{"compound": "Bi3Hf4SbZn4", "space_group": "I4mm, No. 107", "method": "r²SCAN", "volume [Å3/atom]": 22.0}
{"compound": "Be5Zn", "space_group": "F-43m, No. 216", "method": "OFR2", "volume [Å3/atom]": 9.0}
{"compound": "ordered BeSe0.25Te0.75", "space_group": "P-4m2, No. 115", "system": "pressure: 2 GPa", "method": "mBEEF", "calculated band gap E_g [eV]": 2.44}
{"compound": "2H-SnS2", "space_group": "P-3m1", "method": "r²SCAN+rVV10", "volume [Å3/atom]": 23.1}
{"compound": "HfPtS3Se3Sn", "space_group": "P1, No. 1", "method": "rVV10", "volume [Å3/atom]": 24.2}
{"compound": "Al2PAs", "space_group": "P3m1", "system": "+2.4% biaxial strain in the (0001) plane", "method": "r²SCAN", "volume [Å3/atom]": 22.5}
{"compound": "tetragonal scheelite bismuth vanadate", "space_group": "I41/a, No. 88", "system": "-3% biaxial strain parallel to (110)", "method": "r²SCAN", "ε_s": 54.5, "observed": "unstrained BiVO4 (C2/c): static permittivity = 68 (ceramic, microwave frequency)"}
{"compound": "ordered AgCl0.75Br0.25", "space_group": "I-42m, No. 121", "method": "HSE", "calculated minimum direct band gap [eV]": 2.639}
{"compound": "Co3PtSi4", "space_group": "R3", "method": "PET-OMat-S (machine-learned potential)", "G_H [GPa]": 75.48, "Young's modulus (Voigt–Reuss–Hill average) [GPa]": 201.8, "elastic stiffness coefficient c11 [GPa]": 307.4, "elastic stiffness coefficient c12 [GPa]": 154.6, "elastic stiffness coefficient c13 [GPa]": 147.3, "elastic stiffness coefficient c33 [GPa]": 348.8}
{"compound": "AgCo7", "space_group": "P4/mmm", "method": "EAM (force field)", "G_H [GPa]": 49.07, "Young's modulus (Voigt–Reuss–Hill average) [GPa]": 133.9, "elastic stiffness coefficient c11 [GPa]": 242.1, "elastic stiffness coefficient c12 [GPa]": 98.35, "elastic stiffness coefficient c13 [GPa]": 155.8, "elastic stiffness coefficient c33 [GPa]": 176.2}
{"compound": "Cd3HgSeTe5Zn2", "space_group": "Cm, No. 8", "method": "HSE", "ρ [g/cm^3]": 5.983, "average nearest-neighbour interatomic distance [Å]": 2.682, "lattice parameter along the a axis [Å]": 19.58, "b-axis lattice constant [Å]": 4.493, "c [Å]": 8.988, "conventional unit cell angle β [degrees]": 103.4}
{"compound": "orthorhombic copper germanate", "space_group": "Pmma, No. 51", "system": "+1% biaxial strain parallel to (001)", "method": "optB86b-vdW+U", "remark": "not the ground state", "calculated band gap E_g [eV]": 2.10, "observed": "unstrained CuGeO3 (orthorhombic chain germanate, Pmma): band gap = 3.5 eV (optical absorption)"}
{"compound": "Al2RuW", "space_group": "Ama2, No. 40", "system": "in the unit cell of WRuIr2", "method": "HSE", "remark": "doubtful", "D(E) averaged from about 0.2 eV below to about 0.2 eV above E_F [states/eV per atom]": 0.370}
{"compound": "S2SnZn", "space_group": "P-3m1, No. 164", "method": "AM05", "volume [Å3/atom]": 19.8}
{"compound": "aluminum phosphide (AlP)", "space_group": "P42/mnm, No. 136", "system": "-3% biaxial strain parallel to (100)", "method": "r²SCAN+D3(BJ)-ATM", "lowest zone-center optical phonon frequency (negative if imaginary) [cm^-1]": 61.67, "one-third of the trace of the high-frequency dielectric tensor": 7.276, "directionally averaged long-wavelength refractive index": 2.697, "observed": "unstrained AlP (F-43m): electronic permittivity = 7.5 (300 K); unstrained AlP (zincblende, F-43m): refractive index = 3 (300 K)"}
{"compound": "Ag6AlGa3La2", "space_group": "P-6m2, No. 187", "method": "r²SCAN", "D(E) averaged from about 0.4 eV below to about 0.4 eV above E_F [states/eV per atom]": 0.542, "G_H [GPa]": 26.75, "Young's modulus (Voigt–Reuss–Hill average) [GPa]": 72.60, "elastic stiffness coefficient c11 [GPa]": 107.3, "elastic stiffness coefficient c12 [GPa]": 71.52, "elastic stiffness coefficient c13 [GPa]": 68.29}
{"compound": "FrRb3Se2", "space_group": "P-4m2, No. 115", "method": "HSE", "calculated band gap E_g [eV]": 2.33}
{"compound": "AgAlTe2", "space_group": "Pmn21", "system": "+1.6% biaxial strain in the (100) plane", "method": "SCAN+rVV10", "remark": "doubtful: the gap is so narrow that the bands may be crossed or inverted", "calculated band gap E_g [eV]": 0.09, "observed": "unstrained AgAlTe2 (chalcopyrite, I-42d): band gap = 2.27 eV (300 K)"}
{"compound": "ordered Hf0.5Ti0.5Zn", "space_group": "Fm-3m, No. 225", "method": "vdW-DF3-opt1", "volume [Å3/atom]": 16.1}
{"compound": "NaBiTe2", "space_group": "R-3m", "method": "r²SCAN", "ε_s": 45.6}
{"compound": "MgHg3Te4", "space_group": "P-43m", "method": "GGA-PBEsol", "volume [Å3/atom]": 34.4}
{"compound": "O4Sc4Zr", "space_group": "I4/m, No. 87", "method": "SevenNet-0 (machine-learned potential)", "incompressibility [GPa]": 160}
{"compound": "ramsdellite titanium dioxide", "system": "+1.2% biaxial strain parallel to (100)", "method": "r²SCAN", "lattice parameter along the a axis [Å]": 9.318, "b-axis lattice constant [Å]": 2.995, "c [Å]": 4.945, "ρ [g/cm^3]": 3.844, "average nearest-neighbour interatomic distance [Å]": 1.880, "shortest O–neighbor distance in the first coordination shell [Å]": 1.867, "observed": "TiO2 (Pnma): a = 9.459, b = 2.958, c = 4.902 Å (diffraction, on the paper's own axes); unstrained TiO2 (TiO2-R (ramsdellite), Pnma): density = 3.87 g/cm³"}
{"compound": "Mg5CdHfO8", "space_group": "Immm", "method": "MACE-MPA-0 (machine-learned potential)", "volume [Å3/atom]": 11.4}